Computed values

Within DFT-HSE06, orthorhombic Ag3Pt5 (Amm2, orthorhombic) (biaxially strained by +1% in the (001) plane, cell otherwise fixed) is found to have a computed band gap Eg of 0.00 eV. Within DFT-r2SCAN, monoclinic Ag3AuBa3In2 (Cm, monoclinic) (-0.5% isotropic strain within the (100) plane) is found to have a first-shell Ag bond distance (max.) of 3.640 angstrom and an out-of-plane strain normal to (100) of 0.523 %. Within DFT-r2SCAN, tetragonal GeHg2S4 (I-42m, tetragonal) is found to have a formation energy from the elements of -0.30 eV/atom. Measurements on unstrained BaB2O4 (β, R3c) find a band gap of 6.2 eV (single crystal, 298 K, direct). β-BBO (barium metaborate) (ε_[0001] = -2%, uniaxial) was studied in DFT-PBEsol, where its computed band gap Eg equals 4.92 eV. trigonal CdSSe5Zn5 (P3m1, trigonal) was studied in DFT-HSE06, where its length of lattice vector a equals 4.043 angstrom, its lattice parameter c equals 19.91 angstrom, its ρ_calc equals 5.104 g/cm3, its mean nearest-neighbour distance equals 2.453 angstrom, its shortest Se–X distance (X in the first shell) equals 2.468 angstrom and its first-shell Se bond distance (max.) equals 2.653 angstrom. Within DFT (LDA), trigonal Sn3Ta2Te10 (P-3m1, trigonal) (remark: doubtful: it includes the strain energy of another functional's geometry) is found to have a formation energy from the elements of -0.11 eV/atom. orthorhombic Ge2MoSi2Ti (F222, orthorhombic) was studied in DFT (LDA), where its formation energy from the elements equals -0.44 eV/atom. orthorhombic Al2AsIn3Sb4 (Imm2, orthorhombic) was studied in DFT-PBEsol, where its formation energy from the elements equals -0.11 eV/atom. Within HISS, monoclinic C8H8N2O2 (C2/c, monoclinic) is found to have an electron effective mass m* of 1.81 mₑ. CdPbSeTe (P4/nmm) (at 2 GPa) was studied in DFT-r2SCAN, where its photon energy at which the absorption coefficient reaches 10 μm⁻¹ equals 1.513 eV, its optical constant n at 193 nm equals 1.334 and its absorption index k at 193 nm equals 1.718. In experiments on AgCuS (room-temperature orthorhombic (beta), Cmc21), the band gap is 0.9 eV (optical diffuse reflectance). orthorhombic AgCuS (copper silver sulfide) (Pnma, orthorhombic) was studied in SCAN0, where its computed band gap Eg equals 2.12 eV. monoclinic F5H2NTe (P21, monoclinic) was studied in MS2, where its computed minimum vertical band gap equals 3.464 eV. Within EAM (force field), orthorhombic Co2FePt5 (Imma, orthorhombic) is found to have a Voigt–Reuss–Hill shear modulus of 72.09 GPa, a Hill Young's modulus EH of 197.6 GPa, a highest Γ-point phonon frequency of the simulation cell of 229.2 cm⁻¹, an energy relative to the Cmmm ordering of -6.964 meV atom⁻¹, a Poisson's ratio νH in the Hill approximation of 0.371 and a longitudinal wave velocity of the polycrystalline aggregate of 4.443 km/s. orthorhombic F6PaRb (Cmme, orthorhombic) (at 2.5 GPa) was studied in r²SCAN+D3(BJ), where its first-shell F bond distance (max.) equals 2.630 angstrom and its ΔV/V0 equals -13.43 %. reidite (zirconium(IV) silicate) was studied in LAK, where its hole conductivity effective mass (directional harmonic mean) equals 1.591 mₑ. monoclinic LaO6V2 (C2/m, monoclinic) was studied in DFT-HSE06, where its computed band gap Eg equals 0.00 eV.